Simulation summary

* hexagonal Pd2CoNiGe2 [P-6m2]: DFT-PBEsol volume 13 Å³/atom
* rock-salt VN [Fm-3m]: PW91 density of states within about 0.2 eV of the Fermi level 0.889 states/eV per atom, mean Fermi velocity 4.165 10⁵ m/s
* monoclinic NbAsI [Cm], -4.5% uniaxial strain along [100]: DFT-PBE volume 26 Å³/atom
* rhombohedral Hf5CN4 [R-3m], -0.75% uniaxial strain along [1-100]: DFT-PBE lattice constant a 3.211 Å, lattice constant c 39.49 Å, density 13.51 g/cm³, mean distance to the nearest neighbour 2.261 Å, shortest distance from N to its first shell of neighbours 2.255 Å, longest distance from N to its first shell of neighbours 2.320 Å
* monoclinic Ge2SiC [Cm], +4.5% uniaxial strain along [001]: vdW-DF-cx density of states within about 0.2 eV of the Fermi level 0.108 states/eV per atom
* orthorhombic tridymite (SiO2) [C222_1], +1% biaxial strain in the (001) plane: DFT-PBE energy relative to the unstrained cell 0.454 meV/atom, mean in-plane stress, positive in tension 0.637 GPa
* λ-MnO2, -2.25% biaxial strain in the (001) plane: PW91 largest spin moment on one atom 2.805 μB; vs measured: unstrained MnO2 (P42/mnm): ordered moment = 2.34 μB (for Mn)
* Cd2HfZrO6 [R3]: WC volume 13 Å³/atom